First-principles data

We ran HSE06@PBE on cubic BSb and found that its computed Eg (direct) is 3.397 eV.
We ran rSCAN on tetragonal Sr₂FeNiO₆ (#123) (under +3.38% shear between [001] and [100]) and found that its electronic DOS in a window of about ±0.2 eV centered on the Fermi energy is 0.358 states/eV per atom and its maximum local spin moment is 3.193 μB.
When hexagonal TaP (#189) is calculated with LDA, the volume per atom is 17.2 Å^3/atom.
We ran PBE+D3(BJ) on hexagonal W₃TaS₄Se₄ (#187) (remark: doubtful) and found that its electronic DOS in a window of about ±0.4 eV centered on the Fermi energy is 0.212 states/eV per atom.
When rhombohedral ScGaAl₂O₆ (#146) (+3% (0001) biaxial strain) is calculated with CHGNet 0.3.0 (machine-learned potential), the frequency of the lowest Γ-point optical mode (negative values denote imaginary frequencies) is 166.2 cm⁻¹.
We ran PBE on orthorhombic PdGe (-2.25% [001] uniaxial strain) and found that its lattice parameter a is 5.855 angstrom, its lattice parameter b is 3.637 angstrom, its c-axis lattice parameter is 6.204 angstrom, its ρ is 9.001 g cm⁻³, its mean distance to the closest neighbouring atom is 2.518 angstrom and its shortest Ge–neighbor distance in the first coordination shell is 2.518 angstrom. As measured, PdGe (Pnma) has a = 5.782, b = 3.481, c = 6.259 Å (on the paper's own axes).
We ran PBE+U on KHoCrO4 (P212121) and found that its volume per atom is 13.3 Å^3/atom.
When ZrSi2O6 (C222) (+3% biaxial strain in the (001) plane) is calculated with PBE, the me* is 0.70 m_e.
We ran PET-MAD-S 1.6 (machine-learned potential) on monoclinic PdAg₃Cu₂Sn₂ (#6) and found that its modulus of rigidity (Hill average) is 22.78 GPa and its Young's modulus (Voigt–Reuss–Hill average) is 63.17 GPa.
When rhombohedral MnS (#166) (+1.6% [0001] uniaxial strain, lateral dimensions fixed) is calculated with PBE, the maximum local spin moment is 4.058 μB, the E_strain is 1.283 meV atom⁻¹ and the uniaxial normal stress (compression negative) is 2.000 GPa. In the lab, unstrained MnS (α, Fm-3m) shows an ordered moment of 5 μB (for Mn, 4.2 K).
When trigonal Cd₃S₂Se (#164) is calculated with PET-OMat-S (machine-learned potential), the B0 is 67 GPa.
We ran optB86b-vdW on orthorhombic W₂IrAg (#25) (at 3 GPa) and found that its volume per atom is 15.3 Å^3/atom.
When orthorhombic ordered Hf₀.₇₅Zr₀.₂₅O₂ (#25) (+3% (010) biaxial strain) is calculated with PBE (remark: doubtful), the me* is 0.98 m_e.
We ran RPBE on tetragonal SrPbRu₂O₆ (#121) (+2% (110) biaxial strain) and found that its electronic DOS in a window of about ±0.2 eV centered on the Fermi energy is 0.496 states/eV per atom, its spin polarization around the Fermi energy is -30.57 % and its maximum local spin moment is 1.205 μB.
When cubic Cd₃MnO₄ (#221) is calculated with PBE, the electronic DOS in a window of about ±0.4 eV centered on the Fermi energy is 0.065 states/eV per atom and the maximum local spin moment is 4.358 μB.
We ran PBE on trigonal GaAlNP (#156) and found that its enthalpy of formation is -0.44 eV/atom.
We ran PET-OMat-S (machine-learned potential) on cubic MoRuSi (#216) and found that its B0 is 216 GPa.
We ran PBE on monoclinic Sn₄Ge₃ (#12) (at 2 GPa) and found that its lattice parameter b is 4.315 angstrom, its ρ is 6.674 g cm⁻³, its mean distance to the closest neighbouring atom is 2.884 angstrom and its volume strain εV is -3.993 %.
We ran optB88-vdW on rhombohedral Mg₂LaNi₉ (#166) (-1% (0001) biaxial strain) and found that its computed electronic band gap is 0.00 eV.
When monoclinic Sc₂InGaO₆ (#8) is calculated with r2SCAN (remark: doubtful: it includes the strain energy of another functional's geometry), the enthalpy of formation is -2.80 eV/atom.
We ran LDA on a free-standing 2D crystal of C (uniaxial Δa/a0 = -1.5%, with a the shortest lattice vector) (remark: doubtful) and found that its vacuum work function is 4.44 eV.
We ran GFN1-xTB (tight binding) on tetragonal ordered Sn₀.₁₂₅Ge₀.₁₂₅Si₀.₇₅ (#111) (at 1.5 GPa) and found that its volume per atom is 22.9 Å^3/atom.
When hcp Ag (#194) is calculated with LDA, the volume per atom is 16.1 Å^3/atom. In experiments on it, the volume is 17.81 Å³/atom (diffraction).
When Li4TaIr3O8 (R-3m) (on the lattice of Li4TaCo3O8) is calculated with PBEsol, the mean distance to the closest neighbouring atom is 2.021 angstrom and the mean distance d_avg of the 6 nearest atoms from the Ir site is 2.127 angstrom.